First-principles data

DFT (PBEsol) gives CaCoSi2O6 (C2/c) (+2% uniaxial strain along [010], other dimensions held) a magnetic moment of 0.3 μ_B/atom.

MACE-MPA-0 (machine-learned potential) predicts that diamond cubic Si has a G_VRH of 49.17 GPa, an E_Hill of 124.0 GPa, a C11 of 127.3 GPa, a C12 of 65.87 GPa, a C44 of 67.37 GPa and a Poisson's ratio (Voigt–Reuss–Hill average) of 0.261. Experiment gives it a shear modulus of 67 GPa (diamond, 298 K, in the (111) plane), a Young's modulus of 160 GPa (diamond), a C11 of 165.7 GPa (single crystal, 298 K, adiabatic), a C12 of 65 GPa (cubic, single crystal), a C44 of 79.6 GPa (single crystal, 298 K, adiabatic) and a Poisson's ratio of 0.27 (298 K).

DFT (PBE) predicts that Ni3Ta (Fm-3m, #225) has an electronic density of states near the Fermi level (within about 0.2 eV) of 1.109 states/eV per atom and an average Fermi velocity of 2.602 10⁵ m/s.

PET-OMAD-S (machine-learned potential) gives Zn3SeTe2 (P3m1, #156) (remark: without LO-TO splitting) a highest Γ-point phonon frequency of 215 cm⁻¹.

EAM (force field) predicts that Ag2Mg (Immm, #71) (uniaxial strain ∥ [001]: -2.25%) (remark: doubtful: it relaxed to a cell whose proportions differ from the given one's by over 8%; without LO-TO splitting) has a highest Γ-point phonon frequency of 274 cm⁻¹.

HSE06@PBE gives a two-dimensional (2D) nanosheet of HgSbSeS2 (in-plane strain: +3.2%, biaxial) a calculated electronic band gap of 2.1 eV.

DFT (PBE) gives MnGeO3 ilmenite a maximum local spin moment of 4.398 μ_B. In the lab, MnGeO3 (R-3) shows an ordered moment of 4.6 μB (for Mn, at 4.2 K, by neutron diffraction, on a powder).

optB88-vdW predicts that bronze-phase TiO2 (under biaxial strain of +2.4% in the (010) plane, other dimensions fixed) (remark: doubtful) has a direction-averaged hole mass m_h (harmonic mean) of 4.227 m₀. Experimentally, unstrained TiO2 (anatase, I41/amd) has a hole mass of 0.8 m_e (298 K).

DFT (PBEsol) predicts that TiW4 (R-3m, #166) has a volume of 16 Å³/atom.

DFT (PBE) predicts that Fe2LaP2 (I4/mmm, #139) (+0.8% equibiaxial strain in (001)) has a volume of 16 Å³/atom.

DFT (PBE) gives wurtzite BeSe (P63mc, #186) a G_VRH of 52.26 GPa, an E_Hill of 127.4 GPa, a C11 of 150.6 GPa, a C12 of 44.03 GPa and a C13 of 29.20 GPa.

PBE+D3(BJ) predicts that W2SSe3 (P2/m) (+1% biaxial strain in the (001) plane) has a strain energy per atom of 2.805 meV atom⁻¹ and a mean biaxial stress (tension positive) of 2.384 GPa.

LAK predicts that BeAl2CSi (P3m1) (at 3 GPa) has an electronic density of states near the Fermi level (within about 0.2 eV) of 0.061 states/eV per atom.

PBE+D4 gives bct In a ρλ perpendicular to the c-axis of 6.852 10⁻¹⁶ Ω m² and an out-of-plane (c-axis) ρλ product of 7.648 10⁻¹⁶ Ω m².

PW91 gives BaHfO2S (P4/mmm) (remark: doubtful) a direction-averaged hole mass m_h (harmonic mean) of 1.659 m₀.

DFT (PBEsol) predicts that SbNbCl4I4 (Pmmm, #47) (remark: doubtful: it includes the strain energy of another functional's geometry) has a formation energy per atom of -0.8 eV atom⁻¹.

PW91 gives t-HfO2 a calculated lowest direct band-gap energy E_dir of 4.734 eV. As measured, HfO2 (monoclinic, P21/c) has a smallest direct gap of 5.61 eV (powder, 300 K, diffuse reflectance).

DFT (LDA) predicts that Cu2HgCa3O6 (P2/m, #10) has an electronic density of states near the Fermi level (within about 0.4 eV) of 0.127 states/eV per atom.

DFT (r2SCAN) predicts that A-type Gd2O3 (uniaxial strain ∥ [0001]: +2.4%, transverse dimensions constant) has a magnetic moment of 2.8 μ_B/atom.

DFT (PBE) predicts that In5AlAs6 (Immm) has a density ρ of 5.923 g/cm3, an average distance from each atom to its closest neighbor of 2.869 Å, a length of lattice vector a of 4.077 Å, a unit-cell parameter b of 8.190 Å, a lattice parameter c of 17.64 Å and an average first-shell bond length around the As site of 3.228 Å.

HSE06@PBE predicts that In2SrP2 (P63/mmc, #194) has a calculated electronic band gap of 1.0 eV.

DFT (PBEsol) predicts that InBSF4 (F-43m, #216) has a length of lattice vector a of 7.032 Å, a density ρ of 4.464 g/cm3 and an average distance from each atom to its closest neighbor of 1.839 Å.

DFT (PBE) gives MnRbCsH6 (F-43m, #216) (remark: doubtful) a direction-averaged hole mass m_h (harmonic mean) of 1.858 m₀.

MACE-MPA-0 (machine-learned potential) gives TaVO4 (P21/c) a G_VRH of 92.86 GPa, an E_Hill of 241.5 GPa, a Poisson's ratio (Voigt–Reuss–Hill average) of 0.300, a longitudinal wave velocity of the polycrystalline aggregate of 6.771 km/s, a transverse sound velocity v_t of the polycrystalline aggregate of 3.617 km/s and an elastic Debye temperature θ_D of 532.4 K.